Compound; Symmetry; System; Method; Remark; Result; observed
W2HfCN2; P3m1, No. 156; under 9 GPa; PBEsol; -; density of states within about 0.2 eV of the Fermi energy 0.419 states/eV per atom; -
PtK2C2; P-3m1, No. 164; -; PBE; -; formation energy per atom -0.2 eV/atom; -
Al6WNb; P4/mmm, No. 123; -; optB86b-vdW; -; atomic volume 15 Å³/atom; -
ordered BaZr0.5Ti0.5O3; Fm-3m, No. 225; -; PBE; -; atomic volume 14 Å³/atom; -
ordered Mg0.75Zn0.25O; R-3m, No. 166; +0.5% axial strain in the [0001] direction; rigid-ion Morse (force field); -; atomic volume 9 Å³/atom; -
In2GaScO6; R3, No. 146; under +3.6% shear between [11-20] and [0001]; PBE; -; electron effective mass m* 0.28 mₑ; -
ordered Ga0.5Al0.5N; P-6m2, No. 187; -; PBEsol; -; atomic volume 10 Å³/atom; -
TiSrO3; Imma, No. 74; -; HSE06; -; calculated minimum direct band gap 3.292 eV; TiSrO3 (Pm-3m): smallest direct gap = 3.85 eV (spectroscopic ellipsometry at room temperature)
AlGa5N6; Cm, No. 8; under 5 GPa; HSE06@PBE; -; calculated minimum direct band gap 3.522 eV; -
Pb2O3; P2_1/c, No. 14; -; LAK; doubtful; electron effective mass m* 1.46 mₑ; -
ZrCaO3; P4mm, No. 99; -; MACE-MPA-0 (machine-learned potential); "doubtful: it relaxed to a cell whose proportions differ from the given one's by over 8%; without LO-TO splitting"; highest optical phonon frequency at Γ 614 1/cm; -
WMoS4; Pmma; -; HSE06@PBE; -; calculated bandgap energy 1.4 eV; WMoS4 (alloy, P63/mmc): band gap = 1.4 eV (photoluminescence at ambient conditions)
Nb5Si3; P63/mcm; at 4 GPa; PET-OMAD-S (machine-learned potential); -; atomic volume 16 Å³/atom; Nb5Si3 (I4/mcm) at ambient pressure: volume = 15.91 Å³/atom (diffraction)
GeZr2O6; C222; -; LDA; -; electron effective mass m* 0.68 mₑ; -
ZnSn3O4; P4mm; at 1.5 GPa; rVV10; -; atomic volume 17 Å³/atom; -
ZnSiO3; R32; +1.2% uniaxial strain along [0001]; SevenNet-0 (machine-learned potential); -; "strain energy E_s 1.321 meV per atom; applied uniaxial stress (σ > 0 for tension) 3.880 GPa"; -
AuCNS; P6_3mc, No. 186; -; PBE; -; formation energy per atom 0.4 eV/atom; -
ordered MoGe0.5Si1.5; Amm2, No. 38; ε = +1.6% along [100], all other strain components zero; SevenNet-0 (machine-learned potential); -; "strain energy E_s 2.660 meV per atom; applied uniaxial stress (σ > 0 for tension) 3.733 GPa"; -
ZrAl2PbO6; R32, No. 155; -; SevenNet-0+D3(BJ) (machine-learned potential); -; atomic volume 10 Å³/atom; -
NiCo2Mo2; I4/mmm, No. 139; +1.5% (110) biaxial strain; CHGNet 0.3.0 (machine-learned potential); -; atomic volume 13 Å³/atom; -
Sc4CN3; Pm-3m; -; PBE; -; formation energy per atom -1.5 eV/atom; -
SnCu; P6/mmm, No. 191; -1.2% (0001) biaxial strain; SevenNet-0 (machine-learned potential); -; atomic volume 19 Å³/atom; unstrained SnCu (P63/mmc): volume = 19.33 Å³/atom (diffraction)
anatase TiO2; -; -2% axial strain in the [110] direction; PBEsol; -; "unit cell dimension a 3.743 angstrom; c 9.641 angstrom; density 3.929 g/cc; average nearest-neighbor distance 1.919 angstrom; shortest bond length from O to its first coordination sphere 1.919 angstrom; distance from O to its farthest first-shell neighbor 1.988 angstrom"; "unstrained TiO2 (I41/amd): a = 3.785, c = 9.494 Å (powder XRD); unstrained TiO2 (anatase, I41/amd): density = 3.9 g/cm³"
FePbO2; P4/mmm, No. 123; -; revPBE; -; "density of states within about 0.2 eV of the Fermi energy 0.551 states/eV per atom; average v_F 3.037 10⁵ m/s; spin polarization P close to the Fermi level -73.31 %; largest on-site spin moment 2.755 μ_B"; -